Computed values

Formula & Space group & System & Theory & Remark & Volume [Å^3/atom] & lab value \\
\hline
AgCu$_{11}$Al$_4$ & P$\bar{4}$m2, No. 115 & at p = 3 GPa & EAM (force field) & doubtful: it relaxed to a cell whose proportions differ from the given one's by over 8% & 13.2 & - \\
BaCuGaP$_2$ & I$\bar{4}$m2, No. 119 & uniaxially strained by -0.5% along [100] & PBEsol & - & 19.6 & - \\
MnFe & P4/mmm, No. 123 & biaxially strained by -4.5% in the (100) plane & LDA & doubtful & 9.3 & - \\
O'3-NaNiO$_2$ & C2/m, No. 12 & - & MACE-MPA-0 (machine-learned potential) & not the ground state & 10.3 & volume 9.98 Å³/atom (diffraction) \\
anatase TiO2 & I41/amd & - & CHGNet 0.3.0 (machine-learned potential) & - & 11.7 & volume 11.17 Å³/atom (diffraction) \\
Ni3GeSi2 & Pm & -1% uniaxial strain along [001] & PBEsol & - & 11.8 & - \\
CsCl-type IrAl & - & at p = 2.5 GPa & PET-OMAD-S (machine-learned potential) & - & 13.2 & - \\
GaAlNAs & Pmm2, No. 25 & uniaxially strained by +0.75% along [100] & LDA & - & 15.7 & - \\
NiAs-type SnCu & - & uniaxially strained by +1.5% along [0001] & PBE & - & 19.5 & unstrained SnCu (P63/mmc): volume 19.33 Å³/atom (diffraction) \\
rock-salt VN & Fm$\bar{3}$m, No. 225 & - & PBE & - & 8.7 & volume 8.77 Å³/atom (diffraction) \\
Ga$_2$PAs & P3m1, No. 156 & - & GFN1-xTB (tight binding) & - & 23.2 & - \\
ZnGaAlS4 & I-4 & - & LDA & - & 19.8 & - \\
rock-salt InTe & - & - & PBEsol & - & 29.2 & volume 29.22 Å³/atom (diffraction) \\
SnSi$_6$Ge$_7$ & R3, No. 146 & biaxially strained by +0.8% in the (0001) plane & PET-OMat-S (machine-learned potential) & - & 23.2 & - \\
ScBN2 & P-6m2 & - & rev-vdW-DF2 & - & 10.9 & - \\
SnGe & F-43m & - & vdW-DF-cx & - & 29.6 & - \\
BaAu$_5$ & P6/mmm, No. 191 & - & r²SCAN & - & 22.4 & volume 21.23 Å³/atom (diffraction) \\
ZrCrN$_2$ & P$\bar{3}$m1, No. 164 & - & PBEsol & not the ground state & 10.4 & - \\
BiI & Fm-3m & - & PBE+D3(BJ) & - & 36.6 & BiI (C2/m): volume 39.31 Å³/atom (diffraction) \\
In$_2$GaAl$_2$P$_5$ & Cm, No. 8 & biaxially strained by -1% in the (001) plane & MACE-MPA-0 (machine-learned potential) & - & 22.8 & - \\
Cd$_4$HgTe$_5$ & Cm, No. 8 & - & Stillinger-Weber (force field) & - & 33.9 & - \\
BaPbNb2O6 & P4/mmm & - & PBEsol & - & 13.3 & - \\
orthorhombic GeS & - & biaxially strained by +2% in the (100) plane & rev-vdW-DF2 & - & 21.5 & unstrained GeS (Pnma): volume 20.48 Å³/atom (diffraction) \\
Pb$_8$S$_6$SeTe & R$\bar{3}$m, No. 166 & - & WC & - & 27.4 & - \\
RbSnBr2I & P4/mmm & - & PBE+SOC & - & 43.2 & - \\
BaAlSiH & P3m1, No. 156 & - & vdW-DF-cx & - & 20.7 & - \\
Pb5Zr3Sn2O15 & R3m & - & MACE-MPA-0 (machine-learned potential) & - & 15.0 & - \\
Na3Ag2Cl5 & C2/m & - & AM05 & - & 21.7 & - \\
ZrO$_2$ & Pbca, No. 61 & - & PET-OMat-S (machine-learned potential) & - & 13.6 & ZrO2 (P21/c): volume 11.70 Å³/atom (diffraction) \\
Hf$_3$ZrS$_8$ & P$\bar{4}$m2, No. 115 & at p = 12 GPa & PBE & - & 18.6 & - \\
Sn$_2$ZnTe$_3$ & P$\bar{3}$m1, No. 164 & - & vdW-DF-cx & - & 29.2 & - \\
KScSn$_2$O$_6$ & Amm2, No. 38 & - & SevenNet-l3i5 (machine-learned potential) & - & 13.7 & - \\